DFT results

ReAg8 in I4/mmm (on the lattice of RePt8) was studied in HSEsol, where its calculated band-gap energy equals 0.00 eV. Within HISS+SOC, Ta<sub>2</sub>VN<sub>3</sub> in Amm2 is found to have a calculated band-gap energy of 0.00 eV. Zn<sub>4</sub>S<sub>2</sub>SeTe in P4mm was studied in DFT-LDA, where its calculated band-gap energy equals 0.00 eV. K2ZnTe2 in Ibam was studied in optB86b-vdW, where its calculated band-gap energy equals 2.05 eV. In the lab, it shows a band gap of 3.0 eV (powder, optical). Ag<sub>2</sub>CuSn in Imm2 was studied in HSE12s, where its calculated band-gap energy equals 0.00 eV. Within HSE06 hybrid DFT, Cu2CdSiSTe3 in Cm is found to have a calculated band-gap energy of 1.36 eV. Cs<sub>2</sub>MgI<sub>2</sub>Cl<sub>2</sub> in I4/mmm (uniaxial strain ε = -1.5% along [100]) was studied in HSE06 hybrid DFT, where its calculated band-gap energy equals 4.48 eV. r-BN (under an applied pressure of 4.5 GPa) was studied in GFN1-xTB (tight binding), where its calculated band-gap energy equals 4.06 eV. Experimentally, BN (3-layer polytype, R3m) at ambient pressure has an optical gap of 5.95 eV (8 K, micro-photoluminescence). Within HSE06 hybrid DFT, Sn<sub>2</sub>Mo<sub>2</sub>SSe<sub>7</sub> in P3m1 (using the Ti<sub>2</sub>Mo<sub>2</sub>SSe<sub>7</sub> cell parameters) is found to have a calculated band-gap energy of 0.00 eV. Within DFT-LDA, NiWS<sub>4</sub> in P2/c is found to have a calculated band-gap energy of 0.00 eV. Hg5S3Te2 in Imm2 was studied in HSE06 hybrid DFT, where its calculated band-gap energy equals 0.00 eV. InTeS in Cmcm (under an applied pressure of 3 GPa) was studied in DFT (PBEsol), where its calculated band-gap energy equals 0.00 eV.